Computed values

Calculations on HfZr3Ni2Ge2Si2 (Cm) (at 2.5 GPa) with DFT-r2SCAN yield a lattice constant a of 9.788 Å, a lattice constant b of 3.880 Å, a lattice constant c of 9.541 Å, a density of 8.006 g/cm³, a mean distance to the nearest neighbour of 2.478 Å and a shortest distance from Zr to its first shell of neighbours of 2.706 Å.
With DFT-PBEsol, we obtain for LiHg2InS4 (Pmn2_1) a lowest optical phonon at the zone centre (negative if imaginary) of 24.19 cm⁻¹.
With DFT-HSE06, we obtain for AgBC4PN3 (R3m) (uniaxial [11-20] strain of +2.4%, laterally clamped) a computed smallest direct gap of 5.239 eV, an energy relative to the unstrained cell of 1.005 meV/atom and a uniaxial stress, positive in tension of 0.849 GPa.
Calculations on MnFe5Ga4 (P4/mmm) with DFT-HSE06 (remark: doubtful: it relaxed to a cell whose proportions differ from the given one's by over 8%) yield a volume of 14.3 Å³/atom.
With DFT (LDA), we obtain for AlSBr (R3m) a computed smallest direct gap of 2.248 eV.
Calculations on ScFeC2 (Amm2) with DFT-PBEsol yield a computed band gap of 0.00 eV.
With DFT-HSE06, we obtain for Pb3CdSe4 (I4/mmm) (at 2 GPa) a computed smallest direct gap of 0.555 eV.
With HISS, we obtain for Fe3Rh4Si (I4/mmm) a computed band gap of 0.00 eV.
With DFT-r2SCAN, we obtain for HfNbCS (P6_3mc) a density of 9.199 g/cm³ and a mean distance to the nearest neighbour of 2.339 Å.
With DFT-PBEsol, we obtain for Ba2ZrPbO6 (C2/m) (remark: doubtful) a hole mass (harmonic mean over directions) of 2.514 m_e.
Calculations on NbMoSnC (P-3m1) with PET-OMAD-S (machine-learned potential) yield a volume of 15.0 Å³/atom.
Calculations on NaCdI3 (R-3) ((0001) biaxial strain, ε = +1%) with vdW-DF2 yield an electron effective mass of 0.25 m_e.
Calculations on Co4Cu3Ni (Immm) with SevenNet-l3i5 (machine-learned potential) yield a formation energy of 0.05 eV/atom.
Calculations on CrRuIr2 (P4/mmm) (fixed NbRuIr2 cell) with r2SCAN+SOC (remark: doubtful) yield a density of states within about 0.2 eV of the Fermi level of 0.893 states/eV per atom, a largest spin moment on one atom of 2.888 μB and a largest orbital moment on one atom, in size of 0.081 μB.
Calculations on CoPtAs (F-43m) with PET-OMat-S (machine-learned potential) yield a formation energy of -0.09 eV/atom.
Calculations on ordered ZnSn0.5Si0.5O3 (R3) with DFT-PBEsol yield a volume of 9.8 Å³/atom.
Calculations on MnTaMoIr (P-43m) with DFT-r2SCAN (remark: doubtful) yield a formation energy of -0.30 eV/atom.
Calculations on MnCrP2 (P6_3/mmc) with WC (remark: doubtful: it includes the strain energy of another functional's geometry) yield a formation energy of -0.55 eV/atom.
With DFT (LDA), we obtain for LaHfBiO6 (P312) (remark: doubtful) a hole mass (harmonic mean over directions) of 3.630 m_e.
Calculations on HoTlSe2 (R-3m) with DFT-PBEsol yield a mean Fermi velocity of 0.394 10⁵ m/s, a spin polarisation near the Fermi level of -95.08 % and a largest spin moment on one atom of 3.747 μB.
Calculations on Al2TaC2 (Imm2) with RPA@r2SCAN yield an energy relative to the C2/c order of 15.31 meV/atom.
With DFT-PBEsol, we obtain for Cr3Si-type triniobium aluminide a formation energy of -0.18 eV/atom. When Nb3Al (Pm-3n) is measured, the formation enthalpy is -77 kJ/mol, or -0.2 eV/atom (powder, 298 K, Knudsen effusion vapour pressure).
Calculations on MgNa2SnSe4 (I-4) with DFT (LDA) yield a computed band gap of 1.58 eV.
With DFT-HSE06, we obtain for KBaMo6S6 (P-6) a formation energy of -0.97 eV/atom.